Calculations on FrAgS in Cmcm, No. 63 with PET-MAD-S 1.6+D3(BJ) (machine-learned potential) yield a min. optical phonon freq. at Γ (imag. as negative) of -50.26 cm^-1.
Calculations on calcium metaniobate in C2/m, No. 12 with PBEsol yield an electron band mass of 1.17 m_e.
Calculations on Sr3BSbO3 in P63/mmc with HSE06 yield a calculated band gap Eg of 2.9 eV.
Calculations on B19 TiPd (ε_biax = -1.2% in the (100) plane) with HSE12 yield a calculated band gap Eg of 0.0 eV.
With MS1, we obtain for hcp zinc in P6₃/mmc, No. 194 (initial space group Cmcm) a density of states within about 0.2 eV of the Fermi energy of 0.180 states/eV per atom, a ⟨vF⟩ of 15.10 10⁵ m/s and an E − E_hcp of 0.00 meV/atom.
With r2SCAN+rVV10, we obtain for In₂ZrF₆ in P3̄m1, No. 164 (-3.6% equibiaxial strain in (0001), other strain components zero) a min. optical phonon freq. at Γ (imag. as negative) of 25.01 cm^-1.
With r²SCAN, we obtain for ScTiAuGa in P4mm (on the lattice of ScTiIrGa) a resistivity ρ at 300 K of 41 uOhm cm.
With HSE06+D3(BJ), we obtain for In₂BiSbSe₄Te₂ in Cm, No. 8 a calculated smallest valence-to-conduction band gap at the same k-point of 0.901 eV.
With PBEsol, we obtain for ordered PbSe₀.₈Te₀.₂ in R3̄m, No. 166 a calculated smallest valence-to-conduction band gap at the same k-point of 0.271 eV.
With HSE06, we obtain for AgAlSeTe in I2₁2₁2₁, No. 24 a calculated band gap Eg of 2.1 eV.
Calculations on Hf₃S₄Te₂ in P3̄m1, No. 164 with LDA yield a density of states within about 0.2 eV of the Fermi energy of 0.272 states/eV per atom.
Calculations on LaY₂NC₂ in P3̄m1, No. 164 (ε_biax = +1% in the (0001) plane) with r²SCAN yield an atomic volume of 17 Å³/atom.
Calculations on RuPt in P4/mmm (+1.8% shear strain between [100] and [001]) with MACE-MPA-0 (machine-learned potential) yield a strain-induced change in total energy of 2.973 meV/atom and a tangential stress of 3.612 GPa.
Calculations on Ti2Pt2Ni2InAl in P-4m2 (at 6 GPa) with PBEsol (remark: without LO-TO splitting) yield a highest Γ-point phonon frequency of 348 cm^-1.
With HSE06, we obtain for CaAuPtGe₂ in I4̄m2, No. 119 a calculated band gap Eg of 0.0 eV.
With PBEsol on HSE06 bands + SOC, we obtain for zinc silicon phosphide in P4̄m2, No. 115 (remark: doubtful) an orientation-averaged electron mobility at 300 K of 235.1 cm²/Vs, a μe,ab (300 K) of 333.9 cm²/Vs, a μn (∥ c, T = 300 K) of 37.42 cm²/Vs, a hole mobility at 300 K averaged over x, y and z of 273.4 cm²/Vs, a hole mobility within the (001) plane at 300 K of 267.1 cm²/Vs and a μh along c at 300 K of 286.0 cm²/Vs. Experiment gives ZnSiP2 (I-42d) an electron mobility of 100 cm²/(V s) (n-type, 1e17-1e18 cm-3) and a hole mobility of 25 cm²/(V s) (295 K). Experiment gives ZnSiP2 (chalcopyrite, I-42d) an electron mobility of 100 cm²/(V s).